[LDA] CuSn2 (111) surface (Fm-3m), 14.8 Å thick layer: work function = 4.36 eV
[PBEsol] Zn7Al (Fm-3m), Ge substituting for Al, 1 in 4: density of states within about 0.4 eV of the Fermi level = 0.305 states/eV per atom
[SevenNet-0 (machine-learned potential)] TiCoAs (Pnma), Zr at the Ti position (Zr_Ti), 1 out of 8: substitution energy = -0.14 eV
[r²SCAN] LuNi (010) surface (Pnma), 6.0 Å thick layer: density of states within about 0.2 eV of the Fermi level = 0.539 states/eV per atom
[HSE06] ordered PbS0.2Te0.8 (C2/m): formation energy = -0.47 eV/atom
[r²SCAN] Si6C5Ge (P-4m2), neutral Si vacancy (site 1 of 3), 48-atom cell, from the pure elements (remark: doubtful: it includes the strain energy of another functional's geometry): formation energy = -2.43 eV
[PBEsol] orthorhombic perovskite lanthanum scandate: lattice constant a = 5.773 Å, lattice constant b = 8.047 Å, lattice constant c = 5.642 Å, density = 5.875 g/cm³, mean distance to the nearest neighbour = 2.147 Å, mean distance from Sc to its 6 nearest neighbours = 2.099 Å; vs experimental value: a = 5.791, b = 8.095, c = 5.68 Å (diffraction, on the paper's own axes), density 5.786 g/cm³ (perovskite, from unit-cell volume)
[r²SCAN] Ag8Au2Sn2Bi3Sb (Fmm2) (remark: doubtful: the cell and its end members may not have kept one structure): energy of mixing from Ag4AuSnSb2 and Ag4AuSnBi2 in the P-4m2 structure = -0.525 meV/atom